Calculated properties

Q: What does band alignment in G0W0 (on r2SCAN's bands) give for the (101) Tl<sub>2</sub>TiO<sub>5</sub> surface (space group Pnma) (against: water)?
A: The G0W0 driving force for photocatalytic hydrogen evolution at pH 7 is -1.74 eV, the G0W0 driving force for oxygen evolution at pH 7 is 2.17 eV and the G0W0 limiting driving force for water splitting at pH 7 is -1.74 eV.

Q: What does r²SCAN give for Y<sub>6</sub>O<sub>8</sub>(O<sub>2</sub>) (space group P-3m1)?
A: The atomic volume is 13.6 Å³/atom.

Q: What does r²SCAN give for GaNb<sub>3</sub>N<sub>6</sub> (space group F222)?
A: The ρ is 6.55 g cm⁻³, the signed distance to the hull of all other phases (positive above) is 311 meV/atom, the cohesive energy is 5.77 eV atom⁻¹ and the density of states at the Fermi energy is 0.16 per eV per atom.

Task: estimate the PET-OMATPES, in a cluster expansion on structures that the potential relaxed and DFT didn't result for Co<sub>4</sub>Ni (space group I4/m) (pair: Co Ni).
Answer: cluster-expansion antisite content at 1000 K based on a machine-learning force field 80 % and chemical ordering energy from a cluster expansion fitted to a machine-learning potential 2 meV/atom

Q: What does r²SCAN give for CrIr2Ag (space group P63/mmc)?
A: The ρ is 15.59 g cm⁻³, the signed distance to the hull of all other phases (positive above) is 166 meV/atom, the cohesive energy is 5.17 eV atom⁻¹ and the density of states at the Fermi energy is 0.53 per eV per atom.

Q: What does G0W0 with spin-orbit coupling give for BaTiS<sub>3</sub> (barium titanium sulfide) (space group Pna2<sub>1</sub>)?
A: The computed bandgap is 1.41 eV.
Experiment gives BaTiS3 (quasi-1D hexagonal, P63cm) a band gap of 0.35 eV (polarised infrared transmission).

Task: estimate the G0W0@r2SCAN result for SiO<sub>2</sub> (silica) (space group Ia-3).
Answer: computed difference between the direct and fundamental G0W0 band gaps without excitonic effects 0.10 eV

Q: What does r²SCAN give for Ca<sub>2</sub>Fe<sub>3</sub>IrSi<sub>4</sub> (space group P1)?
A: The atomic volume is 16.1 Å³/atom.

Q: What does HSE06 give for Y2NiSiO6 (space group P21/c)?
A: The computed bandgap is 5.39 eV.

Q: What does r²SCAN give for the (110) selenospinel CuRh<sub>2</sub>Se<sub>4</sub> surface?
A: The surface formation energy is 0.83 J m-2.

Q: What does r2SCAN+rVV10 give for AlCrO<sub>4</sub>F (space group Pnna)?
A: The ρ is 2.56 g cm⁻³, the signed distance to the hull of all other phases (positive above) is 18 meV/atom and the cohesive energy is 5.32 eV atom⁻¹.

Q: What does r²SCAN give for Hf<sub>2</sub>GeN<sub>4</sub> (space group Pnma)?
A: The ρ is 9.24 g cm⁻³ and the cohesive energy is 6.39 eV atom⁻¹.